First-principles data

* rhombohedral SrNiAu₂ (space group R3m): N12 volume 21.9 Å³/atom
* ZnSnBi2 (space group I-42d), -0.75% uniaxial strain along [001]: PET-OMat-S (machine-learned potential) volume 36.3 Å³/atom
* tetragonal Cs₂MnI₅Br (space group I4mm): PET-OMat-S (machine-learned potential) volume 43.5 Å³/atom
* W3Ti (space group Pm-3n): r²SCAN volume 16.2 Å³/atom
* tetragonal TiPdAu (space group I4mm), ε_biax = -1.5% in the (110) plane: SCAN volume 15.4 Å³/atom
* monoclinic Ag₂Al₂Se₃Te (space group C2): PET-OMAD-S (machine-learned potential) volume 25.5 Å³/atom
* triclinic PdS₂Cl₆ (space group P1̄): r2SCAN+D3(BJ) volume 25.3 Å³/atom
* cubic CaBa₃ (space group Fm3̄m): PBEsol volume 52.9 Å³/atom
* tetragonal Pd₂FeAu (space group P4/mmm): HSE06 (remark: doubtful: it relaxed to a cell whose proportions differ from the given one's by over 8%) volume 15.3 Å³/atom
* rhombohedral Na₂LaO₆I (space group R3̄), ε_biax = -1% in the (112̄0) plane: r2SCAN+rVV10 volume 13.5 Å³/atom
* tetragonal Sn₃Si₇ (space group I4̄m2), at a pressure of 1 GPa: HISS volume 23.4 Å³/atom
* orthorhombic TaZrMo₂P₄ (space group Amm2): PET-OMat-S (machine-learned potential) volume 15.8 Å³/atom
* PtPdCd (space group C2/m): r²SCAN volume 16.3 Å³/atom
* trigonal IrCu₂Al₃ (space group P3̄m1): rev-vdW-DF2 volume 13.4 Å³/atom
* tetragonal Cd₃ZnS₄ (space group I4̄2m): Stillinger-Weber (force field) volume 23.5 Å³/atom
* CdHg2Se3 (space group P3m1): TM volume 29.0 Å³/atom
* rhombohedral Ta₂WN₃ (space group R32): PET-OMAD-S (machine-learned potential) volume 10.5 Å³/atom
* hcp aluminium (space group P6₃/mmc), -0.8% [0001] uniaxial strain: LDA volume 15.9 Å³/atom; vs lab value: unstrained Al (Fm-3m): volume = 16.60 Å³/atom (diffraction)
* tetragonal Ca₂Sn₂SbP (space group P4mm): mBEEF volume 29.1 Å³/atom
* tetragonal MgZnS₂ (space group I4̄2d): PET-OMAD-S+D3(BJ) (machine-learned potential) volume 20.3 Å³/atom
* BaMgSn (space group P4/nmm): r²SCAN volume 33.2 Å³/atom
* Ti4ZnInO2 (space group P-6m2): SOGGA volume 13.3 Å³/atom
* monoclinic aluminum orthoniobate: SevenNet-l3i5 (machine-learned potential) volume 12.2 Å³/atom
* Ir7Rh (space group Fm-3m): r²SCAN volume 14.1 Å³/atom
* tetragonal Cu₃Te₂ (space group P4mm): MS1 volume 18.8 Å³/atom
* CsRb3Pt2H4 (space group Amm2): HSE06 volume 24.7 Å³/atom
* orthorhombic Mg₂GeO₄ (magnesium orthogermanate) (space group Cmc2₁), at a pressure of 5 GPa: rigid-ion Morse (force field) volume 9.4 Å³/atom; vs lab value: Mg2GeO4 (Fd-3m) at ambient pressure: volume = 10.01 Å³/atom (diffraction)
* Cs4Pt2S2TeSe (space group Cm): HSE06 volume 32.6 Å³/atom
* tetragonal MgCd₂HgS₄ (space group I4̄2m), ε_biax = -1% in the (001) plane: mBEEF volume 24.8 Å³/atom
* tetragonal CaLa₂Cd₃ (space group P4/mmm): HISS volume 30.4 Å³/atom
* LaCa4Mg (space group P4/mmm): r²SCAN volume 38.6 Å³/atom
* hexagonal TiN (titanium(III) nitride) (space group P6₃/mmc), starting from the NiAs-type structure: MACE-MPA-0 (machine-learned potential) volume 9.9 Å³/atom; vs lab value: TiN (Fm-3m): volume = 9.49 Å³/atom (diffraction)